DFT results

When a perovskite CaPbO3(100) slab (11.8 Å film) is calculated with HISS, the valence band maximum below the vacuum level is 7.47 eV.
When a 2D form of ordered GeS0.5Se0.5 in P21/c, No. 14 (1 layer) is calculated with DFT-HSE06, the valence band maximum below the vacuum level is 5.00 eV. Measurements on GeS0.5Se0.5 (alloy, Pnma) find an ionisation energy of 5.6 eV (XPS).
When the (001) surface of RbTlAu2I4 in I222 (13.0 Å film) is calculated with DFT-PBEsol, the valence band maximum below the vacuum level is 5.78 eV.
We ran TASK on a BaLaNO(010) slab in Pca21, No. 29 (8.6 Å film) and found that its valence band maximum below the vacuum level is 0.93 eV.
We ran DFT-PBEsol on a ScInS2(11-20) slab in P63/mmc, No. 194 (5.5 Å film) and found that its valence band maximum below the vacuum level is 4.40 eV.
We ran DFT-HSE06 on a 2D form of SbSeCl (remark: doubtful) and found that its valence band maximum below the vacuum level is 6.34 eV.
We ran DFT-PBEsol on an AcOH(10-10) slab in R-3m, No. 166 (4.8 Å film) and found that its valence band maximum below the vacuum level is 3.70 eV.
We ran DFT-PBEsol on the (10-11) surface of Sc6ReO12 in R-3 (11.7 Å film) and found that its valence band maximum below the vacuum level is 4.64 eV.